formula; space group; case; theory; remark; result; experimental value
Al2Be3Fe; R-3m; -; r2SCAN; -; formation energy from the elements -0.2 eV/atom; -
RhThTe; P4/nmm; -; r2SCAN+rVV10; -; "mass per unit volume 10.03 g cm⁻³; cohesion energy 5.93 eV/atom; total density of states (TDOS) at EF 0.369 per eV per atom"; -
Eu3O4Br; P4/mmm; -; r2SCAN; -; formation energy from the elements -2.9 eV/atom; Eu3O4Br (Cmcm): formation enthalpy -2500 kJ/mol, or -3.24 eV per atom (give or take 0.028, at 298 K, from vapour pressures by Knudsen effusion)
single Sn dopant in HfO2 at a relative chemical potential Δμ(O) of −3 eV; -; -; HSE06; -; "trap depth of the first electron 0.812 eV; photoionization energy of the first trapped electron 2.05 eV; EB 0.000 eV"; -
SrLa3Ga4Al2; Amm2; -; r2SCAN; -; "mass per unit volume 5.21 g cm⁻³; decomposition energy (negative if stable) 26 meV atom⁻¹; cohesion energy 3.85 eV/atom; total density of states (TDOS) at EF 0.52 per eV per atom"; -
Ti3La2K2O10; I4/mmm; -; r2SCAN; -; mean atomic volume 13 Å^3/atom; -
yttrium dioxycarbonate; C2/c; -; r2SCAN; -; formation energy from the elements -3.1 eV/atom; -
anion-first AlIn3P2As2/AlGa3As2Sb2 interface with AlGa3As2Sb2 under −0.5% strain; -; -; PBE; positive if it keeps its carrier in the second material; conduction band discontinuity 0.0539 eV; -
BiAuLa; F-43m; -; r2SCAN; -; mean atomic volume 30 Å^3/atom; -
Al2O3: the α-Al2O3(0001) surface with 2 F and 2 H added, structure 4f9a94; -; -; PBEsol; -; relative energy (starting structure = 0) -0.33 eV; -
Au3Pd/Ir(111), 150 °C; -; -; RPBE; -; "εd -3.62 eV; minimum exchange energy with the second layer 0.95 eV"; -
Sn3Co2Fe; Cmmm; -; r2SCAN; -; mean atomic volume 17 Å^3/atom; -
Zr2CBr2; P-3m1; -; rev-vdW-DF2; -; "mass per unit volume 5.89 g cm⁻³; decomposition energy (negative if stable) -121 meV atom⁻¹; total density of states (TDOS) at EF 0.24 per eV per atom"; -
La3Ni4Si4; Immm; interstitial He; r2SCAN; -; "binding energy of an extra helium atom to the host lattice -1.30 eV; ΔV on adding one He atom 3.7 Å3; change in the cell's net magnetic moment due to a single helium interstitial 0.00 μB"; -
MoTaNaO6; Ima2; -; r2SCAN+U; -; formation energy from the elements -2.5 eV/atom; -
Cu6La2Sr; P6/mmm; -; r2SCAN; -; "mass per unit volume 6.49 g cm⁻³; decomposition energy (negative if stable) 19 meV atom⁻¹; cohesion energy 3.81 eV/atom; total density of states (TDOS) at EF 0.60 per eV per atom"; -